DFT results

Compound & Space group & Case & observed & Theory & Remark & Result \\
\hline
HgZnGaBi$_{2}$ & No. 10 & - & - & DFT-PBEsol & - & density of states within about 0.2 eV of the Fermi energy 0.433 states/eV per atom \\
Al$_{5}$P$_{4}$Bi & No. 82 & - & - & GFN1-xTB (tight binding) & - & compression modulus 59 GPa \\
TaNb2CuAl7 & Cm & - & - & PET-OMAD-S (machine-learned potential) & without LO-TO splitting & ω$_{max}$(Γ) 368 cm-1 \\
antifluorite K$_{2}$OsBr$_{6}$ & - & - & - & MACE-MPA-0 (machine-learned potential) & - & enthalpy of formation -1.05 eV/atom \\
ordered AlP$_{0.75}$As$_{0.25}$ & No. 160 & [0001]–[11$\bar{2}$0] shear strain: +4.5% & - & HSEsol & - & theoretical smallest direct gap 2.655 eV \\
ordered Sc$_{0.25}$In$_{0.5}$Ga$_{0.25}$N & No. 156 & biaxial ε$_{∥}$ = -2.4%, (0001) plane & - & DFT-HSE06 & - & theoretical smallest direct gap 1.855 eV \\
Ag$_{4}$CuNiSn$_{2}$ & No. 6 & biaxial ε$_{∥}$ = -1.2%, (001) plane & - & MACE-MPA-0 (machine-learned potential) & - & atomic volume 17.4 Å^3/atom \\
ZnGeO$_{2}$ & No. 12 & at p = 4.5 GPa & - & optB88-vdW & - & atomic volume 11.8 Å^3/atom \\
EuZrC$_{4}$ & No. 12 & - & - & DFT-r2SCAN & - & DOS at E$_{F}$ 0.319 states/eV per atom; spin polarization near E$_{F}$ 35.57 %; largest single-site spin moment (m$_{max}$) 6.450 μ_B \\
Hg5S4Se & R3m & - & - & PET-MAD-S 1.6 (machine-learned potential) & - & lowest zone-centre optic mode frequency (negative when imaginary) 16.35 cm-1 \\
IrAg & No. 65 & - & - & DFT-PBEsol & - & density of states within about 0.2 eV of the Fermi energy 1.038 states/eV per atom; average band velocity magnitude at E$_{F}$ 3.851 10⁵ m/s \\
MgPbO$_{2}$ & - & atomically thin sheet, biaxial strain ε$_{∥}$ = -3% & - & RPBE & doubtful & E$_{vac}$ − E$_{CBM}$ 1.33 eV \\
In$_{2}$BP$_{2}$As & No. 156 & - & - & DFT-PBEsol & - & compression modulus 72 GPa \\
VCuCl2F & C2/m & at 6 GPa & - & DFT-r2SCAN & - & a-axis lattice constant 7.850 Å; b-axis length 6.571 Å; unit-cell parameter c 6.556 Å; ρ$_{calc}$ 4.200 g/cm³; average nearest-neighbor distance 2.204 Å; shortest Cu–X distance (X in the first shell) 2.366 Å \\
Ba$_{2}$CaOsO$_{6}$ & No. 225 & at p = 3 GPa & - & HSEsol & - & theoretical band gap 0.00 eV \\
TiMoN2 & P3m1 & - & - & DFT-r2SCAN & - & density of states within about 0.2 eV of the Fermi energy 0.404 states/eV per atom; spin polarization near E$_{F}$ -13.33 %; largest single-site spin moment (m$_{max}$) 0.455 μ_B \\
ordered W$_{0.75}$Mo$_{0.25}$Ge$_{0.75}$Si$_{1.25}$ & No. 8 & - & - & DFT-PBE & - & a-axis lattice constant 8.021 Å; b-axis length 4.626 Å; unit-cell parameter c 9.263 Å; ρ$_{calc}$ 9.718 g/cm³; average nearest-neighbor distance 2.625 Å; angle β between the conventional lattice vectors a and c 90.04 ° \\
alpha-Si3N4 & P31c & +1.5% biaxial strain in the (0001) plane, other dimensions held & - & PET-OMat-S (machine-learned potential) & - & strain energy per atom 7.487 meV/atom; half-trace of the in-plane stress tensor (compression negative) 7.519 GPa \\
MnFe$_{6}$Co & No. 123 & P4/mmm ordering, 100% unlike pairs & - & DFT-PBE & - & a-axis lattice constant 5.659 Å; unit-cell parameter c 2.839 Å; ρ$_{calc}$ 8.200 g/cm³; average nearest-neighbor distance 2.451 Å \\
cubic perovskite BaRuO$_{3}$ & No. 221 & - & - & DFT-PBEsol & - & density of states within about 0.4 eV of the Fermi energy 0.634 states/eV per atom; spin polarization near E$_{F}$ 0.33 %; largest single-site spin moment (m$_{max}$) 1.006 μ_B \\
TlAlBi$_{2}$ & No. 123 & - & - & PET-OMAD-S (machine-learned potential) & - & lowest zone-centre optic mode frequency (negative when imaginary) -29.59 cm-1 \\
CoNi2Ge6 & I4/mmm & -0.5% biaxial strain in the (001) plane & - & DFT-PBEsol & - & atomic volume 15.4 Å^3/atom \\
double perovskite Ba2ScNbO6 & Fm-3m & - & - & rev-vdW-DF2 & - & atomic volume 14.2 Å^3/atom \\
Mg$_{4}$Zn$_{3}$O$_{7}$ & No. 166 & under uniaxial strain of +3% in the [1$\bar{1}$00] direction & - & DFT-r2SCAN & - & atomic volume 9.6 Å^3/atom \\
Al3Sn & P63/mmc & on the lattice of Ti3Sn & - & DFT-PBEsol & - & density of states within about 0.2 eV of the Fermi energy 0.441 states/eV per atom \\
YIn$_{2}$AlO$_{6}$ & No. 146 & - & - & SCAN & - & average electron effective mass 0.32 m_e \\
LiNbO$_{3}$ & No. 38 & - & LiNbO3 (R-3): highest zone-centre phonon 738 cm⁻¹ (powder, Raman scattering) & DFT-PBEsol & without LO-TO splitting & ω$_{max}$(Γ) 710 cm-1 \\
CoTi & No. 221 & - & - & DFT-PBE & - & atomic volume 13.4 Å^3/atom \\
In3Ga & Cmmm & -4.5% biaxial strain in the (100) plane, other dimensions held & - & DFT-r2SCAN & - & density of states within about 0.2 eV of the Fermi energy 0.380 states/eV per atom; half-trace of the in-plane stress tensor (compression negative) -6.180 GPa \\
ScYAl$_{2}$O$_{6}$ & No. 155 & - & - & DFT-PBE & - & average electron effective mass 3.15 m_e \\
CuCrOS & No. 6 & - & - & DFT-PBEsol & - & shortest S–X distance (X in the first shell) 2.275 Å; maximum distance from S to its first-shell neighbors 2.671 Å \\
Ag3Sn & Pm-3m & - & - & DFT-PBE & without LO-TO splitting & ω$_{max}$(Γ) 135 cm-1 \\